Ge3S2Se4, isolated sheet by r²SCAN (remark: doubtful) -> ionization energy 6.1 eV
Ge3Si3N8 in Pm, +1.5% uniaxial strain along [100], other dimensions held by GGA-PBEsol (remark: doubtful) -> hole mass (harmonic mean over directions) 1.465 m_e, energy relative to the unstrained cell 2.598 meV/atom
wurtzite aluminum monophosphide by GW (G₀W₀@PBE) -> calculated smallest direct gap 3.375 eV; vs measured: AlP (zincblende, F-43m): smallest direct gap = 3.58 eV (300 K)
W2MoS6, sheet, +2.4% uniaxial strain along a shortest lattice vector by GGA-PBE -> electron affinity 4.1 eV
NbFeCo3Cu3 in P-4m2, -1.2% uniaxial strain along [001] by GGA-PBEsol -> lattice constant a 3.594 Å, lattice constant c 7.117 Å, density 9.323 g/cm³, mean distance to the nearest neighbour 2.492 Å, shortest distance from Nb to its first shell of neighbours 2.541 Å, longest distance from Nb to its first shell of neighbours 2.589 Å
GaAl2B3N6 in P3m1, +4.5% shear strain between [11-20] and [1-100] by r²SCAN -> calculated band gap 4.0 eV
Cs2K3CuO2Te in P-4m2 by r²SCAN -> volume 33 Å³ per atom
delta-TaN in Fm-3m by GGA-PBE (remark: without LO-TO splitting) -> highest zone-center phonon 385 cm⁻¹
ordered Si0.5Sn0.5 in Pmma by GGA-PBEsol -> lattice constant a 4.164 Å, lattice constant b 4.248 Å, lattice constant c 6.036 Å, density 4.566 g/cm³, mean distance to the nearest neighbour 2.511 Å
ZrGeO4 in Cmmm by MACE-MPA-0 (machine-learned potential) -> bulk modulus 196 GPa; vs measured: ZrGeO4 (I41/a): bulk modulus = 238 GPa (high-pressure angle-dispersive powder X-ray diffraction)
ordered Mg0.375Cd0.125Zn0.5O in Pm by r²SCAN -> shortest distance from Cd to its first shell of neighbours 2.163 Å, longest distance from Cd to its first shell of neighbours 2.239 Å
In2GaP3 in Imm2 by PET-MAD-S 1.6 (machine-learned potential) -> volume 24 Å³ per atom
LiHP2O6 in R32 by LAK -> calculated smallest direct gap 4.138 eV
CeB3C3 in R3m, +3% biaxial strain in the (0001) plane, other dimensions held by GGA-PBEsol -> energy relative to the unstrained cell 17.37 meV/atom, mean in-plane stress, positive in tension 8.970 GPa
ordered Si0.5Ge0.5 in P63mc by LDA -> volume 21 Å³ per atom
CaCo2O4 in Fd-3m by PET-OMat-S (machine-learned potential) -> energy relative to the Pnma structure 61.10 meV/atom
CuNi3Zn4 in I4/mmm, +0.8% biaxial strain in the (001) plane by r²SCAN -> lattice constant a 5.351 Å, lattice constant c 6.634 Å, density 8.763 g/cm³, mean distance to the nearest neighbour 2.516 Å, shortest distance from Cu to its first shell of neighbours 2.516 Å, longest distance from Cu to its first shell of neighbours 2.675 Å
ordered Ga0.6Al0.4As0.8Sb0.2 in R3m, -0.8% biaxial strain in the (0001) plane by GGA-PBEsol -> strain normal to the (0001) plane 0.401 %
B5AsSb4 in R3m by GGA-PBEsol -> volume 17 Å³ per atom
BiSb3Te6 in Cm, +3% biaxial strain in the (100) plane, other dimensions held by PBE+D3(BJ) -> energy relative to the unstrained cell 12.92 meV/atom, mean in-plane stress, positive in tension 1.975 GPa
wurtzite indium monophosphide in P63mc by r²SCAN (remark: without LO-TO splitting) -> highest zone-center phonon 332 cm⁻¹; vs measured: InP (zinc blende, F-43m): highest zone-centre phonon = 305 cm⁻¹ (single crystal, 300 K, Raman scattering)
half-Heusler MgAuSn in F-43m by PET-OMat-S (machine-learned potential) -> formation energy -0.4 eV per atom
ordered Ga0.75Al0.25P in P3m1, +1% uniaxial strain along [0001] by rSCAN -> hole mass (harmonic mean over directions) 0.302 m_e, energy relative to the unstrained cell 1.124 meV/atom, uniaxial stress, positive in tension 1.814 GPa
ordered Mg0.875Zn0.125O in P2/m, -1.5% biaxial strain in the (010) plane by MACE-MPA-0+D3(BJ) (machine-learned potential) -> volume 9 Å³ per atom
4H-germanium in P63/mmc, started as P63/mmc by GGA-PBEsol -> calculated band gap 0.0 eV
Mn3Fe9Co4 in Pmmm, +1.5% uniaxial strain along [001], other dimensions held by GGA-PBE -> mean distance to the nearest neighbour 2.466 Å, shortest distance from Co to its first shell of neighbours 2.467 Å, longest distance from Co to its first shell of neighbours 2.472 Å
Ti4AlN3 in P63/mmc by GGA-PBEsol -> lattice constant a 2.965 Å, lattice constant c 23.25 Å, density 4.885 g/cm³, mean distance to the nearest neighbour 2.165 Å, shortest distance from Ti to its first shell of neighbours 2.050 Å, longest distance from Ti to its first shell of neighbours 2.119 Å; vs measured: a = 2.99, c = 23.37 Å, density = 4.7 g/cm³ (413 MAX phase)
Al2B4N5As in Cm by r2SCAN+rVV10 -> formation energy -0.8 eV per atom
cubic palladium disulfide by PBE+D3(BJ) -> volume 17 Å³ per atom; vs measured: PdS2 (Pbca): volume = 18.99 Å³/atom (diffraction)
ordered InP0.2As0.4Sb0.4 in R3m by PET-OMat-S (machine-learned potential) (remark: without LO-TO splitting) -> highest zone-center phonon 284 cm⁻¹
grattarolaite (Fe3PO7) in R3m, -2.4% biaxial strain in the (0001) plane by LDA+U (remark: not the ground state) -> largest spin moment on one atom 4.299 μB; vs measured: unstrained Fe3PO7 (rhombohedral, R3m): ordered moment = 4.14 μB (for Fe, neutron powder diffraction)
ordered Co2Si0.25Ge0.75 in P-6m2, at 5 GPa by r²SCAN -> lattice constant a 3.906 Å, lattice constant c 9.765 Å, density 9.235 g/cm³, mean distance to the nearest neighbour 2.307 Å, shortest distance from Ge to its first shell of neighbours 2.255 Å, longest distance from Ge to its first shell of neighbours 2.593 Å